{"formula": "C2 Ca1 O6 Sn1", "sg": "R-3", "case": "+3% biaxial strain in the (0001) plane, other dimensions held", "xc": "HSE06 hybrid DFT", "calculated Eg [eV]": 4.91}
{"formula": "Au2 Ca3 Mg2 Sb4", "sg": "P-3m1", "xc": "MACE-MPA-0 (machine-learned potential)", "K0 [GPa]": 46}
{"formula": "Ce2 La1 O1 Sn1", "sg": "P4/mmm", "xc": "DFT (PBEsol)", "magnetic moment per atom [μB/atom]": 0.31}
{"formula": "Al2 Fe1 Sr1", "sg": "P21/m", "xc": "PET-OMat-S (machine-learned potential)", "Voigt–Reuss–Hill shear modulus [GPa]": 30.08, "Young's modulus (Voigt–Reuss–Hill average) [GPa]": 73.27, "ν_VRH": 0.218, "vL (polycrystal) [km/s]": 4.662, "speed of sound (shear waves, polycrystal) [km/s]": 2.800, "Debye temperature from elastic constants [K]": 332.3}
{"formula": "Li2 Rb1 Se1 Te1 Tl1", "sg": "Pm", "case": "+3% biaxial strain in the (001) plane", "xc": "DFT (PBEsol)", "direction-averaged hole mass mh (harmonic mean) [m0]": 0.499, "energy difference ΔE with respect to the unstrained lattice [meV/atom]": 5.730, "average of the two in-plane principal stresses (tension taken as positive) [GPa]": 1.109}
{"formula": "Br4 Pb1 Tl2", "sg": "C2/m", "case": "-3.6% uniaxial strain along [100]", "xc": "DFT (PBEsol)", "me* [m0]": 0.25}
{"formula": "Al1 C3 Hf1 Ta2", "sg": "R3m", "xc": "r2SCAN meta-GGA", "density [g/cc]": 11.50, "average distance from each atom to its closest neighbor [Å]": 2.178, "a-axis lattice constant [Å]": 3.146, "lattice parameter c [Å]": 30.49, "average distance from the Al site to its 3 nearest neighbors [Å]": 2.053}
{"formula": "Ga10 La2 Pt1", "sg": "I4/mmm", "xc": "MACE-MPA-0 (machine-learned potential)", "Voigt–Reuss–Hill shear modulus [GPa]": 31.09, "Young's modulus (Voigt–Reuss–Hill average) [GPa]": 81.69, "elastic tensor component C11 [GPa]": 110.9, "elastic tensor component C12 [GPa]": 50.98, "elastic tensor component C13 [GPa]": 55.49, "elastic tensor component C33 [GPa]": 112.8}
{"formula": "Ga1 Mg1 Ni2", "sg": "P4/mmm", "xc": "r2SCAN meta-GGA", "D(E) averaged from about 0.4 eV below to about 0.4 eV above EF [states/eV per atom]": 0.512}
{"formula": "Na1 O8 P3", "sg": "C2/m", "case": "-3% uniaxial strain along [001]", "xc": "HSE06 hybrid DFT", "volume [Å^3/atom]": 11.1}
{"formula": "Mo2 Si1", "sg": "P-31m", "case": "-1.5% biaxial strain in the (0001) plane", "xc": "r2SCAN meta-GGA", "volume [Å^3/atom]": 17.4}
{"formula": "C1 O2", "sg": "P42/mnm", "case": "at 1 GPa", "xc": "r2SCAN meta-GGA", "remark": "doubtful", "direction-averaged hole mass mh (harmonic mean) [m0]": 2.566}
{"formula": "Cl1 O4 Sc2 Sm1", "sg": "P4/mmm", "xc": "SevenNet-l3i5 (machine-learned potential)", "elastic tensor component C11 [GPa]": 199.2, "elastic tensor component C12 [GPa]": 69.68, "elastic tensor component C13 [GPa]": 21.73, "elastic tensor component C33 [GPa]": 111.6, "elastic tensor component C44 [GPa]": -39.22}
{"formula": "NiCu6", "sg": "C2/m", "xc": "DFT (PBEsol)", "D(E) averaged from about 0.2 eV below to about 0.2 eV above EF [states/eV per atom]": 0.434}
{"formula": "Ge1 Si4 Sn1", "sg": "Cm", "xc": "PET-OMAD-S (machine-learned potential)", "heat of formation [eV/atom]": 0.06}
{"formula": "Sr4In2Zn6Sn3Ge5", "sg": "Fmm2", "case": "-1.5% biaxial strain in the (001) plane", "xc": "HISS", "remark": "doubtful", "D(E) averaged from about 0.4 eV below to about 0.4 eV above EF [states/eV per atom]": 0.123}
{"formula": "B1 In3 N8 Y4", "sg": "P3m1", "case": "at 5 GPa", "xc": "PBE0", "calculated Eg [eV]": 1.92}
{"formula": "Ag2 In2 S1 Te3", "sg": "C2", "xc": "PBEsol+D3(BJ)", "remark": "doubtful: the gap is so narrow that the bands may be crossed or inverted", "calculated Eg [eV]": 0.08}
{"formula": "Ag1 Co2 Mo4 Ni1", "sg": "Pmm2", "xc": "r2SCAN meta-GGA", "density [g/cc]": 10.21, "average distance from each atom to its closest neighbor [Å]": 2.607, "a-axis lattice constant [Å]": 2.649, "unit-cell edge length b [Å]": 4.304, "lattice parameter c [Å]": 19.05, "average distance from the Ag site to its 12 nearest neighbors [Å]": 2.741}
{"formula": "Nb3 P8 Ta1", "sg": "P1", "case": "+2.4% biaxial strain in the (001) plane", "xc": "r2SCAN meta-GGA", "a-axis lattice constant [Å]": 4.839, "unit-cell edge length b [Å]": 6.743, "lattice parameter c [Å]": 6.743, "density [g/cc]": 5.923, "average distance from each atom to its closest neighbor [Å]": 2.477, "minimum distance from Nb to its nearest neighbors [Å]": 2.585}
{"formula": "cubic SnTiO3", "sg": "Pm-3m", "case": "started as Pm-3m", "xc": "WC", "volume [Å^3/atom]": 11.9}
{"formula": "Sc6PtS2", "sg": "P-62m", "xc": "DFT (PBEsol)", "remark": "without LO-TO splitting", "highest optical phonon frequency at Γ [1/cm]": 292}
{"formula": "Ag3 F1 S3 Te1", "sg": "R3m", "xc": "SevenNet-l3i5 (machine-learned potential)", "heat of formation [eV/atom]": -0.32}
{"formula": "Gd2S3-type Y2O3", "sg": "Pnma", "case": "-3% uniaxial strain along [010]", "xc": "r2SCAN meta-GGA", "volume [Å^3/atom]": 12.6, "measured": "unstrained Y2O3 (Ia-3): volume 14.81 Å³/atom (diffraction)"}